| formula | symmetry | system | functional | remark | result | observed |
|---|---|---|---|---|---|---|
| Ba5Se4Te | I4/m | - | v2-sregTM | - | computed Eg 1.98 eV | - |
| tetragonal Rh4FeGe3 | P4/mmm | using the FeCo4Ge3 cell parameters | DFT (PBEsol) | - | lowest ω_opt(Γ) (< 0 if imaginary) 89.11 cm⁻¹ | - |
| monoclinic ZnHgCd2Se4 | Cm | - | r2SCAN meta-GGA | - | electron effective mass 0.07 m_e | - |
| Y10PN | P2/m | +1% biaxial strain in the (001) plane | DFT (PBEsol) | without LO-TO splitting | highest-frequency Γ mode without LO–TO splitting 388 cm⁻¹ | - |
| tetragonal Al3Co4Si | P4/mmm | - | HSE06 hybrid DFT | doubtful | volume 11.1 Å³ per atom | - |
| monoclinic Zn5Al3P4 | Cm | - | DFT (PBEsol) | - | E_f 0.10 eV atom⁻¹ | - |
| LaGa3 | Pmmn | - | DFT-LDA | - | mean density of states in a window of roughly ±0.2 eV centred on EF 0.281 states/eV per atom | - |
| cubic Ba2AlNbO6 (barium aluminum niobate) | Fm-3m | - | SOGGA | - | polycrystalline Poisson's ratio ν (Hill average) 0.248; speed of sound (longitudinal, polycrystalline) 6.946 km s⁻¹; transverse elastic wave velocity in the polycrystal 4.019 km s⁻¹; Debye temperature from elastic wave velocities 573.8 K | - |
| Ag2CuGeTe4 | I-42m | - | DFT (PBEsol) | without LO-TO splitting | highest-frequency Γ mode without LO–TO splitting 205 cm⁻¹ | - |
| tetragonal Na2TeO4 (sodium tellurate(VI)) | I4/mmm | - | MACE-MPA-0 (machine-learned potential) | - | volume 13.8 Å³ per atom | Na2TeO4 (Pbcn): volume 13.22 Å³/atom (diffraction) |
| monoclinic SnZn2Mg2GeO8 | C2/m | - | MACE-MPA-0+D3(BJ) (machine-learned potential) | - | compression modulus 147 GPa | - |
| orthorhombic PbSnSrTe3 | Imm2 | - | PET-OMAD-S (machine-learned potential) | - | E_f -0.78 eV atom⁻¹ | - |
| tetragonal Fe6WMoSi4 | I4/mmm | - | HSE06 hybrid DFT | - | E_f 0.24 eV atom⁻¹ | - |
| SnGe3Se3Te | Pm | -2.4% biaxial strain in the (001) plane | rVV10 | - | computed Eg 0.22 eV | - |
| trigonal AlGa2In3As6 | P3m1 | - | PET-MAD-S 1.6 (machine-learned potential) | - | C44 26.22 GPa; polycrystalline Poisson's ratio ν (Hill average) 0.278; Vickers hardness (empirical model) 4.765 GPa; speed of sound (longitudinal, polycrystalline) 4.449 km s⁻¹; transverse elastic wave velocity in the polycrystal 2.467 km s⁻¹; Debye temperature from elastic wave velocities 277.5 K | - |
| tetragonal Pb4C3Ge | I-42m | - | BEEF-vdW | - | volume 22.9 Å³ per atom | - |
| cubic NiRhP | F-43m | - | WC | - | C44 66.17 GPa; polycrystalline Poisson's ratio ν (Hill average) 0.367; speed of sound (longitudinal, polycrystalline) 6.213 km s⁻¹; transverse elastic wave velocity in the polycrystal 2.844 km s⁻¹; Debye temperature from elastic wave velocities 406.8 K | - |
| monoclinic CuZn2Au3Ni6 | C2/m | - | r2SCAN meta-GGA | doubtful | maximum phonon frequency at Γ (simulation cell) 244.6 cm⁻¹; mixing enthalpy with respect to P4/mmm Ni2AuZn and P4/mmm Ni2AuCu 6.976 meV per atom | - |
| KAsF4 | C2 | - | DFT (PBEsol) | - | volume 17.3 Å³ per atom | - |
| orthorhombic GaIn4AsSb4 | Imm2 | +2.4% biaxial strain parallel to (001), zero out-of-plane strain | r2SCAN meta-GGA | - | energy difference ΔE with respect to the unstrained lattice 11.63 meV per atom; average of the two in-plane principal stresses (tension taken as positive) 2.257 GPa | - |
| CaPtPb2O6 | Cmmm | at 7.5 GPa | PET-OMat-S (machine-learned potential) | - | volume 13.9 Å³ per atom | - |
| monoclinic La4N2S2Se | C2/m | - | DFT (PBEsol) | - | electron effective mass 1.00 m_e | - |
| AuGaSe2 | I-42d | - | DFT (PBEsol) | - | volume 24.2 Å³ per atom | - |
| monoclinic WP4 | C2/c | - | TM | - | volume 15.9 Å³ per atom | - |